DFT results

| Crystal | Space group | System | measured | Functional | Remark | Result |
|---|---|---|---|---|---|---|
| RuCrV4 | P4/mmm, tetragonal | - | - | r²SCAN | - | D(E) averaged from about 0.2 eV below to about 0.2 eV above E_F 0.602 states/eV per atom |
| BaYPt4 | F-43m | - | - | MACE-MPA-0 (machine-learned potential) | - | compression modulus 122 GPa |
| C40 CrSi2 | P6222 | - | smallest direct gap 0.67 eV (optical absorption) | LC-ωPBE | - | calculated direct gap E_g,dir 6.132 eV |
| Sn3Zn6In2Sr4Ge5 | Fmm2, orthorhombic | (001) in-plane biaxial strain of -0.75% | - | HSE | - | atomic volume 23.2 Å^3/atom |
| Rh2PuSi2 | I4/mmm, tetragonal | biaxially strained by +3% in the (100) plane, cell otherwise fixed | - | rVV10 | not the ground state | magnetic moment per atom 1.09 Bohr magnetons per atom |
| Ni2PtMn | P4/mmm, tetragonal | - | - | HSE03 | - | calculated electronic band gap 0.00 eV |
| La4OsRhFe2Si8 | Cm | +1.5% biaxial strain in the (001) plane | - | PET-OMat-S (machine-learned potential) | - | E_strained − E_unstrained 5.517 meV atom⁻¹; mean biaxial stress (tension positive) 3.107 GPa |
| Sr3Al3Ge2NbO14 | P321, trigonal | - | - | MACE-MPA-0 (machine-learned potential) | - | atomic volume 13.7 Å^3/atom |
| chalcopyrite copper aluminium diselenide | - | (100) in-plane biaxial strain of +1.5% | - | r²SCAN | - | hole effective mass (harmonic mean over directions) 0.493 m0; E_strained − E_unstrained 2.553 meV atom⁻¹; mean biaxial stress (tension positive) 1.289 GPa |
| GaZnLa | P63/mmc, hexagonal | - | - | HSE | - | atomic volume 23.7 Å^3/atom |
| Cu2MgF8 | I422, tetragonal | - | - | DFT-LDA | - | heat of formation -2.07 eV/atom |
| Ta2FeInO8 | Cm, monoclinic | - | - | N12 | - | magnetic moment per atom 0.42 Bohr magnetons per atom |
| titanium diselenide | R-3m, rhombohedral | (0001) in-plane biaxial strain of +0.8% | - | r2SCAN+D3(BJ) | - | Fermi velocity averaged over the Fermi surface 3.309 10⁵ m/s; E_strained − E_unstrained 0.996 meV atom⁻¹; mean biaxial stress (tension positive) 1.116 GPa |
| ReRb2Cl6 | Fm-3m, cubic | - | - | SCAN | - | largest atomic spin magnetic moment 2.255 μ_B |
| C3H8ClNO4 | P21/c, monoclinic | P = 1 GPa | C3H8ClNO4 (P21/c) at ambient pressure: volume 9.71 Å³/atom (293 K, diffraction) | SCAN+rVV10 | - | atomic volume 8.2 Å^3/atom |
| Ti2WHfSi4 | Pmm2, orthorhombic | P = 3 GPa | - | GGA-PBEsol | - | atomic volume 14.9 Å^3/atom |